Ga2AlPAs2 [I-4m2]; r²SCAN; calculated smallest direct gap: 1.825 eV
gadolinium copper oxide (Gd2CuO4) [I4/mmm]; r²SCAN (remark: doubtful); density of states within about 0.2 eV of the Fermi level: 0.101 states/eV per atom; spin polarisation near the Fermi level: -11.22 %
WMoCuAl5 intermetallic [P4/mmm], +0.8% biaxial strain in the (001) plane; PW91; volume: 15.0 Å³ per atom
rubidium osmium oxide (RbOs2O6) [Fd-3m], +3% biaxial strain in the (001) plane; PET-OMat-S (machine-learned potential); energy relative to the unstrained cell: 17.71 meV/atom; mean in-plane stress, positive in tension: 5.993 GPa
In4GaBAs6 [Cm]; GGA-PBEsol; volume: 24.5 Å³ per atom
copper zinc oxide (CuZn3O4) [C2/m]; DFT-LDA; lowest optical phonon at the zone centre (negative if imaginary): 25.59 cm⁻¹
barium strontium titanium oxide (Ba2SrTi3O9) [Pm], +0.8% biaxial strain in the (001) plane; GGA-PBE; longest distance from Sr to its first shell of neighbours: 3.018 Å; strain normal to the (001) plane: -1.197 %
yttrium carbide (YC6) [Pm-3m], on the lattice of YB6; rSCAN; density of states within about 0.2 eV of the Fermi level: 0.302 states/eV per atom
gallium antimonide (GaSb), -2.4% uniaxial strain along [001], other dimensions held; DFT-LDA; calculated band gap: 0.18 eV [experimental value: unstrained GaSb (F-43m): band gap = 0.8 eV (80 K, optical absorption edge)]
magnesium zinc oxide (Mg3Zn2O5) [C2/m], +3% uniaxial strain along [001], other dimensions held; GGA-PBE; mean electron mass: 0.27 electron masses
FeOCl [P2/c], -0.5% uniaxial strain along [100]; rVV10; largest spin moment on one atom: 3.328 μB; energy relative to the unstrained cell: 0.125 meV/atom; uniaxial stress, positive in tension: -0.489 GPa
hafnium zirconium sulfide (HfZrS4), nanosheet, +3% biaxial strain in its plane; GGA-PBEsol (remark: doubtful); energy relative to the unstrained cell: 19.00 meV/atom
CdMnSSe [R3m]; MACE-MPA-0 (machine-learned potential) (remark: not the ground state); lowest optical phonon at the zone centre (negative if imaginary): 72.37 cm⁻¹
hafnium titanium tungsten oxide (HfTi2WO8) [Imm2]; MACE-MPA-0 (machine-learned potential); lowest optical phonon at the zone centre (negative if imaginary): 50.92 cm⁻¹
Cd5SnS5Se [P3m1], at 0.5 GPa; r²SCAN; lattice constant a: 4.191 Å; lattice constant c: 21.27 Å; density: 4.722 g/cm³; mean distance to the nearest neighbour: 2.565 Å; mean distance from the Sn site to its 4 nearest neighbours: 2.828 Å
gold bromide (AuBr), nanosheet; HSE; electron affinity: 5.34 eV
AgCuAl2 [P-6m2], +3% biaxial strain in the (10-10) plane, other dimensions held; GGA-PBEsol; density of states within about 0.2 eV of the Fermi level: 0.267 states/eV per atom; energy relative to the unstrained cell: 20.80 meV/atom; mean in-plane stress, positive in tension: 6.843 GPa
CuAu-type InGaAs2; GGA-PBE (remark: without LO-TO splitting); top optical phonon: 229 cm⁻¹
yttrium scandium nitride (YSc2N3) [Cmcm]; DFT-LDA; mean electron mass: 0.35 electron masses
simple cubic As; PBEsol+D3(BJ); volume: 18.8 Å³ per atom [experimental value: As (R-3m): volume = 21.53 Å³/atom (diffraction)]
AgBiSeTe [R3m]; MACE-MPA-0 (machine-learned potential) (remark: without LO-TO splitting); top optical phonon: 146 cm⁻¹
MoSn2 intermetallic [P6222]; GGA-PBE; density: 9.264 g/cm³; mean distance to the nearest neighbour: 2.917 Å; lattice constant a: 5.254 Å; lattice constant c: 7.499 Å; mean distance from the Sn site to its 10 nearest neighbours: 2.991 Å
NaZnBO3 [C2/c]; r²SCAN; mean electron mass: 0.46 electron masses
wurtzite BeTe; GGA-PBE; shear modulus (Hill average): 40.12 GPa; Young's modulus (Hill average): 97.43 GPa; elastic constant C11: 115.0 GPa; elastic constant C12: 32.64 GPa; elastic constant C13: 20.99 GPa
titanium vanadium tungsten carbide (Ti3VWC5) [R3m]; AM05; density of states within about 0.2 eV of the Fermi level: 0.316 states/eV per atom
Hf3CN2 [C2/m], -3% biaxial strain in the (001) plane, other dimensions held; r²SCAN; mean distance to the nearest neighbour: 2.201 Å; shortest distance from Hf to its first shell of neighbours: 2.192 Å; longest distance from Hf to its first shell of neighbours: 2.291 Å
barium titanium oxide (BaTiO3) [Amm2]; r²SCAN (remark: doubtful: it includes the strain energy of another functional's geometry); energy relative to the R3m structure: 0.47 meV/atom
hafnium zirconium selenide (HfZr3Se8) [I-42m]; GGA-PBEsol; density: 6.424 g/cm³; mean distance to the nearest neighbour: 2.634 Å; lattice constant a: 6.492 Å; lattice constant c: 13.30 Å; mean distance from the Se site to its 2 nearest neighbours: 2.667 Å
indium sulfide (InS) [Fm-3m]; GGA-PBEsol; density of states at the Fermi level: 0.527 states/eV per atom; mean Fermi velocity: 7.557 10⁵ m/s; shear modulus (Hill average): 14.85 GPa; Young's modulus (Hill average): 41.52 GPa; energy relative to the Pnnm structure: 83.27 meV/atom; Poisson's ratio (Hill average): 0.398
gallium niobium sulfide (GaNbS4) [R-3m], on the lattice of InNbS4; GGA-PBEsol; density of states within about 0.2 eV of the Fermi level: 0.405 states/eV per atom
Co2Ni2SiGe3 [Pm], +0.8% biaxial strain in the (001) plane; SevenNet-l3i5 (machine-learned potential); energy relative to the unstrained cell: 0.860 meV/atom; mean in-plane stress, positive in tension: 1.284 GPa
yttrium sulfide (YS) [Fm-3m], on the lattice of ScS; PET-OMAD-S (machine-learned potential); bulk modulus: 196 GPa